Computed values

Formula & Symmetry & System & Theory & Remark & Calculated electronic band gap [eV] & measured \\
\hline
Cd6SSe5 & P3m1 & - & DFT (LDA) & - & 0.3 & - \\
Al2Sc5N7 & R-3m & -2% [0001] uniaxial strain & DFT (PBEsol) & doubtful: the gap is so narrow that the bands may be crossed or inverted & 0.1 & - \\
ordered Mg0.5Cd0.5Se0.25Te0.75 & Fmm2 & under biaxial strain of +2.4% in the (001) plane & DFT (PBEsol) & - & 1.2 & - \\
1T-CrS2 & - & +2.4% [1-100] uniaxial strain & SCAN & - & 0.0 & - \\
HfGe2SiO8 & Pm & under biaxial strain of -1.6% in the (001) plane & r2SCANh & - & 3.5 & - \\
alpha-SnSe & Pnma & - & DFT (LDA) & - & 0.4 & band gap = 0.89 eV (orthorhombic (GeS-type, Pnma), single crystal, 300 K, optical absorption) \\
NbAlSr2O6 & P4/mmm & - & DFT (r2SCAN) & - & 0.9 & - \\
NiMgClBr3 & - & nanosheet & HSE03 & - & 3.2 & - \\
PtZrSe4 & P2/m & +1.5% [100] uniaxial strain & PBE0 & - & 1.0 & - \\
ordered GeS0.25Se0.5Te0.25 & Pm & [100]–[010] shear strain: +3.38% & rev-vdW-DF2 & - & 0.6 & - \\
BiLiO2 & R-3m & - & HSE06@PBE & - & 2.2 & - \\
ReMoS3Se & P3m1 & -1.5% [1-100] uniaxial strain & DFT (r2SCAN) & - & 0.0 & - \\
cubic perovskite TiBaO3 & - & +2.4% biaxial (001) strain at constant perpendicular cell length & GW (G0W0 from LDA) & - & 2.9 & unstrained TiBaO3 (Pm-3m): band gap = 3.41 eV (thermal gap from high-temperature equilibrium conductivity (above 600 C), conductivity minimum vs PO2) \\
ordered ScGa0.5Al0.5O3 & P-6m2 & +2.4% axial strain along [11-20] at fixed cross-section & optB88-vdW & - & 3.1 & - \\
ordered Sn0.25Ge1.75C & P3m1 & - & DFT (LDA) & - & 0.0 & - \\
Sc2O2Se & I4/mmm & external pressure of 15 GPa & hybrid DFT (HSE06) & - & 2.1 & - \\
ordered Sc0.5In0.5N & P4/mmm & -1.5% axial strain along [100] at fixed cross-section & hybrid DFT (HSE06) & - & 1.7 & - \\
BiSc2O4Br & P4/mmm & - & GW (G0W0 from PBEsol) & - & 3.9 & - \\
Mg4As2S & P3m1 & P3m1 site ordering, fraction of unlike pairs = 25% & hybrid DFT (HSE06) & - & 0.0 & - \\
NbHfN2 & P4/mmm & - & DFT (PBEsol) & - & 0.0 & - \\
AlGaAu & F-43m & under biaxial strain of +4.5% in the (001) plane & SCAN & - & 0.0 & - \\
ordered Ge0.75Si0.25 & P3m1 & under biaxial strain of -1.5% in the (0001) plane & DFT (PBEsol) & - & 0.2 & - \\
ordered Ge0.5Sn0.5Cl2 & - & nanosheet & WC & - & 2.3 & - \\
ringwoodite (Mg2SiO4) & - & [001]–[110] shear strain: +5.4% & HSE06+D3(BJ) & - & 6.4 & unstrained Mg2SiO4 (forsterite, Pnma): band gap = 8.7 eV (300 K, normal-incidence specular reflectance) \\
In2Ca2O5 & Ima2 & under biaxial strain of +0.5% in the (001) plane & HSE06@PBE & - & 2.2 & - \\
SnPbH8 & Amm2 & - & DFT (r2SCAN) & - & 0.0 & - \\
PbHg2S2Se & I-4m2 & - & rSCAN & - & 0.8 & - \\
GaAl2N3 & P3m1 & +1.5% biaxial strain in the (10-10) plane, other dimensions held & HSE06@PBE & - & 4.0 & GaAl2N3 (alloy, P63mc): band gap = 4.87 eV (film, optical transmittance and reflectance) \\
beta-quartz GeO2 & P6_222 & - & B3LYP & - & 5.5 & GeO2 (rutile, P42/mnm): band gap = 4.68 eV (10 K, optical absorption) \\
YScAl2N4 & P2/m & - & revPBE & - & 0.6 & - \\
chalcopyrite CdGeAs2 & - & +1.5% biaxial (001) strain at constant perpendicular cell length & hybrid DFT (HSE06) & - & 0.0 & unstrained CdGeAs2 (chalcopyrite, I-42d): band gap = 0.53 eV (298 K) \\
cubic perovskite MgCsF3 & - & +1.5% [111] uniaxial strain & HSEsol & - & 8.9 & - \\